First-principles data

crystal	space group	case	functional	remark	calculated band gap Eg [eV]	measured
B20 FeSi	-	-	HSEsol	doubtful: the k-points may have missed a band edge, or a crossing of bands	1.43	band gap = 0.06 eV (ε, B20)
ordered Cs0.5Na0.5TaO3	#123	-	DFT-PBE	-	2.04	-
cubic BAs	-	-	PBE0@PBE	-	2.49	band gap = 1.82 eV (zincblende)
CsCu2I3	#63	-	DFT-PBEsol	-	2.12	-
Co2PtNi	Pmmm	-	LDA (VWN)	-	0.00	-
spinel CdAl2O4	#227	-	DFT-r2SCAN	-	3.41	-
Sb2Te3	-	sheet, +1% uniaxial strain in its plane, at right angles to a shortest lattice vector	HSE06@PBE	-	1.14	-
AlB2-type ScB2	-	at 6 GPa	DFT (LDA)	-	0.00	ScB2 (P6/mmm) at ambient pressure: band gap = 0 eV (a metal, no gap)
ThGeO4	#141	-2% uniaxial strain along [100]	DFT-HSE06	-	5.71	-
ordered MoS1.5Se0.5	#156	+2.4% uniaxial strain along [11-20]	PBE+D3(BJ)	-	0.63	MoS1.5Se0.5 (alloy, P63/mmc): optical gap = 1.79 eV (1 layer, photoluminescence)
TiSSe	-	sheet, on the lattice of ZrSSe	DFT-r2SCAN	-	0.69	-
rock-salt PbSe	#225	-	GW (G0W0 from LDA)	-	0.52	band gap = 0.27 eV (cubic, 300 K)
Hf4Nb3	#44	-	r2SCAN+rVV10	-	0.00	-
PbPS3	-	sheet, +1% biaxial strain in its plane	DFT-PBE	-	1.95	-
PbS	-	sheet	PBE0@PBE	-	2.73	-
MgZn2O3	#156	at 2 GPa	HSE06@PBE	-	3.00	MgZn2O3 (alloy, P63mc): band gap = 3.99 eV (film, optical transmission)